Computed values

Formula	Symmetry	Case	Theory	Remark	Result	experiment
rutile PbO2	-	-	DFT (LDA)	-	formation energy -1.14 eV atom⁻¹	formation enthalpy -276.65 kJ/mol (298 K)
antifluorite K2O	-	-	DFT-PBEsol	-	atomic volume 21.1 Å^3/atom	volume 22.22 Å³/atom (diffraction)
Mo3Ru2Al	P4/mmm	on the lattice of Ta3Ru2Al	DFT-PBE	-	calculated energy gap 0.00 eV	-
Bi4Ni4Sc3Y	P-43m	-	DFT-PBEsol	-	mass per unit volume 8.900 g cm⁻³; mean nearest-neighbor separation 2.681 angstrom; lattice parameter along the a axis 6.228 angstrom; mean Y–neighbor distance (4 nearest neighbors) 2.744 angstrom; mean Sc–neighbor distance (4 nearest neighbors) 2.681 angstrom	-
tetragonal TiPbO3	-	-	DFT (LDA)	doubtful	electron band mass 0.67 m0	-
wurtzite SiC	-	-1% (10-10) biaxial strain	GFN1-xTB (tight binding)	-	atomic volume 11.1 Å^3/atom	unstrained SiC (P63mc): volume 10.34 Å³/atom (diffraction)
CdCl2-type CdBr2	R-3m	+2.4% biaxial strain in the (0001) plane	rev-vdW-DF2	-	lattice parameter along the a axis 4.104 angstrom; c 18.46 angstrom; mass per unit volume 5.036 g cm⁻³; mean nearest-neighbor separation 2.822 angstrom; shortest Cd–neighbor distance in the first coordination shell 2.822 angstrom; largest Cd–ligand distance in the first coordination shell 2.822 angstrom	unstrained CdBr2 (C19, R-3m): density 5.192 g/cm³; unstrained CdBr2 (R-3m): a = 3.95 Å
HfCo2Si2	I4/mmm	-	DFT-PBEsol	-	near-Fermi-level density of states (DOS, window half-width ≈ 0.2 eV) 0.512 states/eV per atom; Voigt–Reuss–Hill shear modulus 114.5 GPa; Hill-averaged Young's modulus 290.1 GPa; c11 327.3 GPa; c12 141.4 GPa; c13 142.3 GPa	-
Al3InSb4	P-43m	-	DFT (LDA)	-	atomic volume 29.4 Å^3/atom	-
MgHgSeTe	R3m	-	DFT-r2SCAN	-	calculated energy gap 0.71 eV	-
NbTiN2	P-6m2	-	DFT-PBEsol	-	ΘD (elastic) 796.1 K	-
Os	P63/mmc	-0.8% biaxial strain in the (0001) plane	optB86b-vdW	-	near-Fermi-level density of states (DOS, window half-width ≈ 0.2 eV) 0.602 states/eV per atom; avg. Fermi velocity vF 7.942 10⁵ m/s; orientationally averaged unscreened plasma frequency 8.611 eV; in-plane Drude plasma frequency 8.150 eV; bare c-axis plasma frequency ωp,c 9.465 eV; direction-averaged resistivity scaling figure of merit (ρ0λ) 5.433 10⁻¹⁶ Ω m²	-
MoZrN	P3m1	-	DFT-r2SCAN	-	direction-averaged resistivity scaling figure of merit (ρ0λ) 14.49 10⁻¹⁶ Ω m²; resistivity–mean free path product in the basal plane 14.53 10⁻¹⁶ Ω m²; ρλ along the c-axis 14.41 10⁻¹⁶ Ω m²; νH 0.281; isotropic aggregate VP 6.856 km/s; polycrystalline transverse sound velocity 3.782 km/s	-
GaAu2Hf	Fm-3m	-	DFT (LDA)	-	near-Fermi-level density of states (DOS, window half-width ≈ 0.2 eV) 0.340 states/eV per atom; avg. Fermi velocity vF 7.976 10⁵ m/s	-
PdNa2H2	I4/mmm	-	PET-MAD-S 1.6 (machine-learned potential)	-	atomic volume 13.9 Å^3/atom	-
GaInN2	R-3m	-	DFT-PBEsol	without LO-TO splitting	ω_max(Γ) 562 1/cm	-